Calculated properties

Calculations on Bi2Se3 (P21/m) (-4.5% biaxial strain in the (100) plane) with HSE yield a theoretical bandgap of 1.6 eV. As measured, unstrained Bi2Se3 (rhombohedral tetradymite, R-3m) has a band gap of 0.22 eV (10 K, luminescence).
Calculations on monoclinic AgHgPS4 (Pc) with B3PW91 yield a theoretical bandgap of 2.9 eV. Measurements on it find a band gap of 2.63 eV (optical band gap).
With HSE, we obtain for monoclinic ordered MgZn2Sb1.5As0.5 (Cm) a theoretical bandgap of 0.0 eV.
Calculations on YNi3Zn2 (P6/mmm) with GGA-PBEsol yield a theoretical bandgap of 0.0 eV.
Calculations on monoclinic ordered K1.5Na0.5S2O5 (Pm) with HSE yield a theoretical bandgap of 4.7 eV.
With HISS, we obtain for orthorhombic Hf2TiFe6Sn3 (Immm) a theoretical bandgap of 2.2 eV.
With HSE, we obtain for trigonal SrZn2F6 (P-31m) (uniaxial strain ∥ [1-100]: +1%) a theoretical bandgap of 7.1 eV.
Calculations on cubic AlSb (at p = 1 GPa) with HSE yield a theoretical bandgap of 1.8 eV. When AlSb (F-43m) at ambient pressure is measured, the band gap is 1.6 eV (300 K).